compound & space group & case & theory & remark & result & lab value \\
\hline
In3YTe4 & R-3m, no. 166 & - & r2SCAN meta-GGA & - & a 4.399 angstrom; lattice constant c 46.50 angstrom & - \\
LuCl2Br & C2/m, no. 12 & - & TASK & - & hole effective mass (harmonic mean over directions) 1.193 m_e & - \\
Zn3SrSb3 & R-3, no. 148 & - & r2SCAN meta-GGA & - & a 7.569 angstrom; lattice constant c 23.77 angstrom & - \\
GaTaOBr2Cl2 & P1, no. 1 & - & r²SCAN+rVV10 & doubtful & effective mass of electrons 0.93 m_e & - \\
ordered Si0.5Ge0.5 & Imm2, no. 44 & - & HSE06@PBE & - & calculated widest band gap in the vicinity of the Fermi level 1.030 eV; calculated occupied-unoccupied gap 1.030 eV & Si0.5Ge0.5 (alloy, amorphous): optical gap = 1.43 eV (film, hydrogenated a-Si,Ge:H, about 50 at.% Ge, magnetron sputtered, Tauc plot) \\
ramsdellite titania & Pnma, no. 62 & - & HSE06 hybrid DFT & - & calculated widest band gap in the vicinity of the Fermi level 4.132 eV; calculated occupied-unoccupied gap 4.132 eV & TiO2 (anatase, I41/amd): band gap = 3.2 eV (bulk) \\
SnRb2As2 & Ibam, no. 72 & Te_{As} defect, on 1 of 12 sublattice sites & DFT-LDA & doubtful: the moment doesn't fit the electron count, so bands are partly filled on this k-mesh & net magnetic moment of the simulation cell (spin only) 0.659 μ_B; highest spin magnetic moment among all atomic sites 0.089 μ_B & - \\
HgZn2SSe2 & I-4m2 & - & Stillinger-Weber (force field) & - & elastic stiffness c44 35.02 GPa; Poisson's ratio (Hill) 0.326; speed of sound (longitudinal, polycrystalline) 4.138 km s⁻¹; vt (polycrystal) 2.104 km s⁻¹; Debye temperature from elastic constants 245.0 K & - \\
CuPd3Se6 & R3, no. 146 & Ni_{Pd} defect (site 1 of 3), on 1 of 12 sublattice sites & r²SCAN+rVV10 & - & average DOS within approximately ±0.4 eV of the Fermi level 0.421 states/eV per atom & - \\
FeMn3C4 & Pmm2, no. 25 & - & PBEsol+DMFT & - & maximum dynamically screened moment of a d shell in the paramagnetic state 1.102 μ_B; maximum equal-time d-shell moment 2.181 μ_B; quasiparticle mass renormalisation 2.319 & - \\
PdPt4CrP & P4/mmm, no. 123 & P_{i}^{0} defect, 28 atoms per supercell & PBEsol+DMFT & - & maximum dynamically screened moment of a d shell in the paramagnetic state 3.962 μ_B; maximum equal-time d-shell moment 4.109 μ_B & - \\
ScLaP & I4/mmm, no. 139 & Lu_{Sc} defect, on 1 of 10 sublattice sites & r2SCAN meta-GGA & - & a 4.250 angstrom; lattice constant c 15.83 angstrom; mean dopant–neighbour distance over the 8 closest atoms 2.949 angstrom; relative variation of the volume per atom 0.622 % & - \\
Al2Ru & I4/mmm, no. 139 & - & HSE06 hybrid DFT & - & calculated widest band gap in the vicinity of the Fermi level 0.466 eV; calculated occupied-unoccupied gap 0.466 eV & Al2Ru (Fddd): band gap = 0.3 eV (polycrystal, 95% dense, Arrhenius fit of resistivity above 500 K) \\
SnIn2Au6 & C2/m, no. 12 & (100) face, 8.7 Å thick film & HSE06 hybrid DFT & - & E_vac − EF 4.4 eV & - \\
In6NP2As3 & P1, no. 1 & V_{P}^{0} defect (site 1 of 2), 24 atoms per supercell & r2SCAN meta-GGA & - & mean radial shift ⟨Δr⟩ of the defect's first neighbours (negative if inward) -0.156 angstrom; maximum host-atom displacement 0.635 angstrom & - \\
Pd4YSb2 & P42/mnm, no. 136 & (001) face, 8.6 Å thick film & DFT (PBEsol) & - & E_vac − EF 4.6 eV & - \\